Calculated properties

Task: estimate the HSE06 hybrid DFT result for tetragonal CaLiBi [I4/mmm].
Answer: average DOS within approximately ±0.2 eV of the Fermi level 0.176 states/eV per atom, Hill shear modulus 16.78 GPa, E_VRH 42.97 GPa, single-crystal elastic constant C11 57.85 GPa, single-crystal elastic constant C12 31.74 GPa and single-crystal elastic constant C13 9.66 GPa

Task: estimate the PET-MAD-S 1.6 (machine-learned potential) result for hexagonal LiBaAs [P6_3/mmc].
Answer: incompressibility 38 GPa

Task: estimate the PBEsol+SOC result for rutile SnO2 (uniaxially strained by +2.4% along [100], zero transverse strain).
Answer: calculated band gap 0.79 eV
Experiment gives unstrained SnO2 (P42/mnm) a band gap of 3.6 eV (300 K, optical).

Task: estimate the DFT (PBEsol) result for Cs2Pd2PtSe4 [Fmmm] (-0.75% biaxial strain in the (010) plane) (remark: doubtful).
Answer: average high-frequency dielectric constant 7.335 and directionally averaged long-wavelength refractive index 2.708

Task: estimate the DFT (PBEsol) result for tetragonal La2SrIn [P4/mmm].
Answer: ΔHf -0.16 eV atom⁻¹

Q: What does WC give for rhombohedral VGaF6 [R-3]?
A: The max. atomic spin moment ms is 1.826 μB.

Task: estimate the PET-OMAD-S (machine-learned potential) result for cubic Ba3MgO [Pm-3m].
Answer: Hill shear modulus 8.80 GPa, E_VRH 23.94 GPa, single-crystal elastic constant C11 33.44 GPa, single-crystal elastic constant C12 26.01 GPa, single-crystal elastic constant C44 15.48 GPa and Poisson's ratio (Hill) 0.360

Q: What does PET-OMAD-S (machine-learned potential) give for B2 RuSi?
A: The Hill shear modulus is 113.6 GPa, the E_VRH is 295.8 GPa, the single-crystal elastic constant C11 is 455.3 GPa, the single-crystal elastic constant C12 is 146.8 GPa, the single-crystal elastic constant C44 is 92.35 GPa and the Poisson's ratio (Hill) is 0.302.

Task: estimate the optPBE-vdW result for W2Mo4RuIr [Pmmm].
Answer: average DOS within approximately ±0.2 eV of the Fermi level 1.159 states/eV per atom

Task: estimate the MACE-MPA-0 (machine-learned potential) result for tetragonal BeZn2CdTe4 [P-42m].
Answer: Hill shear modulus 19.70 GPa, E_VRH 51.86 GPa, single-crystal elastic constant C11 63.56 GPa, single-crystal elastic constant C12 39.38 GPa, single-crystal elastic constant C13 38.77 GPa and single-crystal elastic constant C33 62.43 GPa

Task: estimate the DD-RSH-CAM+SOC result for orthorhombic ordered LaBr2I0.5Cl0.5 [Amm2] (under 2 GPa).
Answer: calculated band gap 3.79 eV

Task: estimate the r2SCAN meta-GGA result for tetragonal CuPd2In3 [P4/mmm].
Answer: atomic volume 17.2 Å^3/atom